{"compound": "KScTi2O6", "space_group": "Amm2", "method": "SevenNet-l3i5 (machine-learned potential)", "V/N [A^3/atom]": 12.4}
{"compound": "CdZnS2", "space_group": "P3m1", "method": "PBE+D3(BJ)", "V/N [A^3/atom]": 22.3}
{"compound": "Ti3Nb2C2N3", "space_group": "R3m", "system": "+2.25% equibiaxial strain in (0001)", "method": "SCAN", "V/N [A^3/atom]": 10.6}
{"compound": "zinc-blende AlP", "space_group": "F-43m", "system": "+2% equibiaxial strain in (001)", "method": "GFN1-xTB (tight binding)", "V/N [A^3/atom]": 21.9}
{"compound": "FeCoNi", "space_group": "P3m1", "system": "+1.5% uniaxial strain along [0001]", "method": "DFT-PBEsol", "V/N [A^3/atom]": 10.7}
{"compound": "Ta2NbW2C5", "space_group": "R-3m", "system": "at p = 7.5 GPa", "method": "DFT-PBE", "V/N [A^3/atom]": 10.7}
{"compound": "Fe5Ni3", "space_group": "Cmmm", "system": "+1.2% equibiaxial strain in (100)", "method": "SevenNet-l3i5 (machine-learned potential)", "V/N [A^3/atom]": 11.5}
{"compound": "In5AlSb4As2", "space_group": "Cm", "method": "DFT (LDA)", "V/N [A^3/atom]": 30.7}
{"compound": "Pb3HfTi2O9", "space_group": "Cmmm", "method": "MACE-MPA-0+D3(BJ) (machine-learned potential)", "V/N [A^3/atom]": 13.0}
{"compound": "HfTa2Nb4N7", "space_group": "C2/m", "method": "SevenNet-0 (machine-learned potential)", "V/N [A^3/atom]": 11.1}
{"compound": "MgZn2O3", "space_group": "C2/m", "method": "DFT-PBEsol", "V/N [A^3/atom]": 9.6}
{"compound": "NdV6Co6", "space_group": "P6/mmm", "method": "DFT-PBE", "V/N [A^3/atom]": 13.0}
{"compound": "PI3", "space_group": "R-3", "system": "at p = 8 GPa", "method": "r2SCAN+D3(BJ)", "V/N [A^3/atom]": 27.9}
{"compound": "SnSi2Ge3", "space_group": "Cm", "system": "ordered variant in Imm2", "method": "DFT-r2SCAN", "V/N [A^3/atom]": 23.5}
{"compound": "TiO2", "space_group": "C2/c", "method": "DFT-PBEsol", "V/N [A^3/atom]": 16.4, "experiment": "TiO2 (P42/mnm): volume 10.39 Å³/atom (300 K, diffraction)"}
{"compound": "LaScF6", "space_group": "P-3m1", "method": "DFT-PBE", "V/N [A^3/atom]": 15.2}